[r2SCAN] Zn3FeCr8S16 [R3m, rhombohedral]: atomic volume = 17.8 Å³ per atom
[r²SCAN+rVV10] CsSrAsBr6 [P312, trigonal]: atomic volume = 40.8 Å³ per atom
[r2SCAN] La2Ni3CuSi4 [P-4m2, tetragonal]: atomic volume = 16.3 Å³ per atom
[r2SCAN] LaIrPdSn2 [P4/nmm, tetragonal]: atomic volume = 22.2 Å³ per atom
[r²SCAN+rVV10] In2Te3 [P61]: atomic volume = 36.0 Å³ per atom [experiment: In2Te3 (F-43m): volume 35.18 Å³/atom (diffraction)]
[r²SCAN+U] TlFe3(CO3)4 [C2]: atomic volume = 11.1 Å³ per atom
[r²SCAN+rVV10] CsPaPt2Sb2 [P-3m1]: atomic volume = 28.7 Å³ per atom
[r2SCAN] SmCo9Si4 [I4/mcm, tetragonal]: atomic volume = 12.2 Å³ per atom [experiment: volume 12.45 Å³/atom (diffraction)]
[r2SCAN] NbPt5Zn4 [P4/mmm, tetragonal]: atomic volume = 14.6 Å³ per atom
[r2SCAN] ZrAgAuIn [F-43m, cubic]: atomic volume = 19.3 Å³ per atom
[r²SCAN+rVV10] Eu2CdP2 [Cmc21, orthorhombic]: atomic volume = 24.8 Å³ per atom
[r²SCAN+rVV10] C26H26Br2N4O2 [P-1, triclinic]: atomic volume = 9.7 Å³ per atom [experiment: volume 10.23 Å³/atom (173 K, diffraction)]
[r2SCAN] L12 VRh3: atomic volume = 13.4 Å³ per atom [experiment: volume 13.66 Å³/atom (diffraction)]
[r²SCAN+U+rVV10] Rb3K3MnBr8 [R-3m]: atomic volume = 38.2 Å³ per atom
[r²SCAN+rVV10] TlAgPaTe3 [Cmcm, orthorhombic]: atomic volume = 32.0 Å³ per atom
[r²SCAN+rVV10] K2LiPS4 [Fddd, orthorhombic]: atomic volume = 25.3 Å³ per atom